[r²SCAN+rVV10] Ru2VGa (Fm-3m, No. 225): elastic shear modulus = 135 GPa, Young modulus = 347 GPa
[r2SCAN] PdSnTe (R3, No. 146): crystallographic density Dx = 8.26 g/cm3, formation energy ΔEcp relative to the most competing phases = 22 meV/atom, cohesive energy (E_coh) = 3.62 eV atom⁻¹, density of states at the Fermi energy = 0.15 per eV per atom
[r2SCAN] Sc4HfSiO4(AsO4)4 (Imma, No. 74): formation energy per atom = -2.65 eV atom⁻¹
[HSE06] Na2BiNbO6 (R-3, No. 148): theoretical direct band gap = 3.37 eV
[r2SCAN] TbRuAsO (P4/nmm, No. 129): cell volume per atom = 16.4 Å3/atom [observed: volume 16.35 Å³/atom (295 K, diffraction)]
[r²SCAN+rVV10] LiGeSi3As4 (P2/m, No. 10): cell volume per atom = 22.9 Å3/atom
[BEEF-vdW, on RPBE's structures] 1T-vanadium diselenide (P-3m1, No. 164), (0001)-oriented surface, slab: large: energy of adsorption Ead of oxygen at the BEEF-vdW level = 1.35 eV, ΔE_OOH* (BEEF-vdW) = 4.25 eV, BEEF-vdW adsorption energy of O relative to that of OOH = -2.90 eV
[r2SCAN] ordered Sn0.1Si0.9 (I-4, No. 82), (231)-oriented surface (remark: may be polar): surface formation energy = 1.45 J/m²
[r2SCAN] Sc3TaFe8 (P-4m2), (211) surface: surface formation energy = 2.28 J/m²
[a learned potential, on a structure that the potential relaxed and DFT didn't] Sc2Zr6N9 (P-31m, No. 162): volume of the MLFF-optimized structure without DFT optimization = 12.31 Å3/atom, MLIP formation energy (MLIP-relaxed structure, no DFT relaxation) = -1.832 eV atom⁻¹, ΔE_MLIP vs. competing phases (MLIP-relaxed, not DFT-relaxed) = 58 meV/atom
[HSE06] Mg2Sc2Sn2O9 (P3c1, No. 158): theoretical direct band gap = 5.22 eV, crystallographic density Dx = 5.09 g/cm3, formation energy ΔEcp relative to the most competing phases = 29 meV/atom
[the study of adsorption in the RPA (on RPBE's orbitals and r²SCAN+rVV10's structures)] Cs5RbPtTe2 (Amm2, No. 38), (010)-oriented surface, sites: 1: E_ads(H) from the RPA = -0.05 eV
[r2SCAN] ScNb3Mo2N6 (P-6, No. 174), (10-10)-oriented surface: surface formation energy = 2.86 J/m²
[r2SCAN] SbClF2 (Ama2, No. 40): formation energy per atom = -1.98 eV atom⁻¹
[r²SCAN+rVV10] Sr2Sb2O7 (strontium pyroantimonate) (Fd-3m, No. 227): magnetic moment = 0.00 Bohr magnetons per atom
[r²SCAN+rVV10] Cs2AgLuCl6 (Fm-3m): bulk modulus B = 33 GPa
[r²SCAN+rVV10] MgCd2ZnS4 (I-4, No. 82), (103)-oriented surface: surface formation energy = 0.81 J/m²
[r²SCAN+U] La2Ni2O5 (C2/c, No. 15), (011)-oriented surface, on: anion: energy of adsorption Ead of H bound to an anion = -1.05 eV
[r2SCAN] Mo3Te3I (R-3): magnetic moment = 0.00 Bohr magnetons per atom
[r²SCAN+rVV10] NiPt2AgAu (Cmmm, No. 65): crystallographic density Dx = 16.72 g/cm3, formation energy ΔEcp relative to the most competing phases = 27 meV/atom, cohesive energy (E_coh) = 4.90 eV atom⁻¹, density of states at the Fermi energy = 0.49 per eV per atom
[r2SCAN] Eu3ClF6 (P6_3/m, No. 176) (remark: the magnetic order is undecided): max. atomic moment = 6.47 Bohr magnetons, magnetisation μ0M = 1.42 T, magnitude of the spin polarisation of the Fermi-level density of states = 100 %, energy of the lowest non-ferromagnetic order relative to the ferromagnetic state = 0.0 meV per magnetic atom
[r²SCAN+rVV10] La2SnO2S3 (Pnma, No. 62), (011)-oriented surface: ionization potential (IP) = 5.16 eV
[r2SCAN] LaScS3 (Pnma, No. 62): theoretical direct band gap = 0.54 eV
[a learned potential, on a structure that the potential relaxed and DFT didn't] La2HfSi3O10F2 (Cc, No. 9): volume of the MLFF-optimized structure without DFT optimization = 12.57 Å3/atom, MLIP formation energy (MLIP-relaxed structure, no DFT relaxation) = -3.588 eV atom⁻¹, ΔE_MLIP vs. competing phases (MLIP-relaxed, not DFT-relaxed) = 110 meV/atom
[r2SCAN] ordered HfGe1.5Si0.5 (Amm2, No. 38): crystallographic density Dx = 9.60 g/cm3, formation energy ΔEcp relative to the most competing phases = 36 meV/atom, cohesive energy (E_coh) = 5.33 eV atom⁻¹, density of states at the Fermi energy = 0.23 per eV per atom
[r2SCAN] Fe4NiSi3 (P-31m, No. 162): formation energy per atom = -0.26 eV atom⁻¹
[HSE06] CsNaPtTe3 (P21/m): theoretical direct band gap = 1.59 eV, theoretical SOC-corrected band gap = 1.51 eV
[HSE06] PbTeSe3 (R3c, No. 161): theoretical energy band gap = 1.10 eV
[r2SCAN] MnPt4 (R-3m): formation energy per atom = -0.41 eV atom⁻¹
[r2SCAN] Mg5Pt6Tl (P4/nmm, No. 129): magnetic moment = 0.00 Bohr magnetons per atom
[HSE06] Gd8Lu4Al17Si3O45N3 (P1): theoretical energy band gap = 4.89 eV
[r²SCAN+rVV10] In2S3 (indium sulfide) (Cmc2_1, No. 36): crystallographic density Dx = 4.54 g/cm3, formation energy ΔEcp relative to the most competing phases = 20 meV/atom, cohesive energy (E_coh) = 3.66 eV atom⁻¹ [observed: In2S3 (I41/amd): cohesive energy 3.45 eV per atom (heats of formation); In2S3 (β, I41/amd): density 4.61 g/cm³]